Within rVV10, Si<sub>2</sub>H<sub>2</sub>Cl<sub>4</sub> in P2<sub>1</sub>/c, #14 (pressure: 2 GPa) is found to have a cell volume per atom of 19.6 Å^3/atom. Fe<sub>3</sub>Ni<sub>4</sub> in R3, #146 was studied in PBEsol, where its cell volume per atom equals 10.8 Å^3/atom. Sc2TiZnN in P4/mmm was studied in r²SCAN, where its cell volume per atom equals 15.8 Å^3/atom. Within PET-OMat-S (machine-learned potential), Lu<sub>3</sub>SnC in Pm-3m, #221 is found to have a cell volume per atom of 21.5 Å^3/atom. Within PET-OMat-S (machine-learned potential), Y<sub>2</sub>MnZrS<sub>6</sub> in R3, #146 is found to have a cell volume per atom of 23.0 Å^3/atom. Within TM, LiMgAsO<sub>4</sub> in I-4, #82 is found to have a cell volume per atom of 12.9 Å^3/atom. Within PBEsol, TaPd9Ga2 in P4/mmm is found to have a cell volume per atom of 14.6 Å^3/atom. CoPt<sub>2</sub>Pd<sub>5</sub> in I4/mmm, #139 (AFM, alternating (001) planes) was studied in r²SCAN, where its cell volume per atom equals 14.7 Å^3/atom. ordered InSe<sub>0.5</sub>S<sub>0.5</sub> in P2<sub>1</sub>/m, #11 was studied in r2SCAN+D3(BJ), where its cell volume per atom equals 28.2 Å^3/atom. Within r2SCAN-L, Ru<sub>2</sub>Si in Fm-3m, #225 is found to have a cell volume per atom of 14.8 Å^3/atom. Within PBEsol, ordered Ge<sub>0.5</sub>Si<sub>0.5</sub>O<sub>2</sub> in P-42<sub>1</sub>m, #113 ((100)-plane biaxial strain: -1.6%) is found to have a cell volume per atom of 8.5 Å^3/atom. Within PBEsol, Ga<sub>4</sub>Al<sub>3</sub>P<sub>4</sub>As<sub>3</sub> in R3m, #160 is found to have a cell volume per atom of 21.3 Å^3/atom. TaPtS<sub>4</sub> in P2/m, #10 (pressure: 0.5 GPa) was studied in optB88-vdW, where its cell volume per atom equals 19.8 Å^3/atom. CdSnGePAs in P1, #1 was studied in r2SCAN+rVV10, where its cell volume per atom equals 23.8 Å^3/atom. CrFe<sub>4</sub>Rh in F-43m, #216 ((001)-plane biaxial strain: +0.75%) was studied in r²SCAN (remark: doubtful), where its cell volume per atom equals 13.1 Å^3/atom. Cd<sub>2</sub>HgS<sub>3</sub> in I4/mmm, #139 was studied in r²SCAN, where its cell volume per atom equals 20.7 Å^3/atom. Within SevenNet-0 (machine-learned potential), Pd<sub>6</sub>Se in R-3m, #166 is found to have a cell volume per atom of 15.9 Å^3/atom. ordered Cd<sub>0.25</sub>Hg<sub>0.5</sub>Zn<sub>0.25</sub>S in P1, #1 was studied in HSE06, where its cell volume per atom equals 24.3 Å^3/atom. When VSn2 (Fddd) is measured, the volume is 20.24 Å³/atom (diffraction). Within r²SCAN, VSn<sub>2</sub> in Fddd, #70 is found to have a cell volume per atom of 20.1 Å^3/atom. ordered Hg<sub>0.75</sub>Zn<sub>0.25</sub>S in Amm2, #38 (ordered variant in Imm2) was studied in PBEsol, where its cell volume per atom equals 23.8 Å^3/atom. Within r²SCAN, Au<sub>2</sub>AgCu<sub>2</sub>Sn<sub>2</sub> in C2/m, #12 is found to have a cell volume per atom of 18.3 Å^3/atom. NiIrGe<sub>2</sub> in P2<sub>1</sub>/c, #14 was studied in PET-OMat-S (machine-learned potential), where its cell volume per atom equals 14.8 Å^3/atom. Within CHGNet 0.3.0 (machine-learned potential), CuNiO<sub>2</sub> in C2/c, #15 is found to have a cell volume per atom of 10.7 Å^3/atom. Within MEAM (force field), Fe3Al2 in Fdd2 (-2.4% biaxial strain in the (010) plane) is found to have a cell volume per atom of 12.3 Å^3/atom.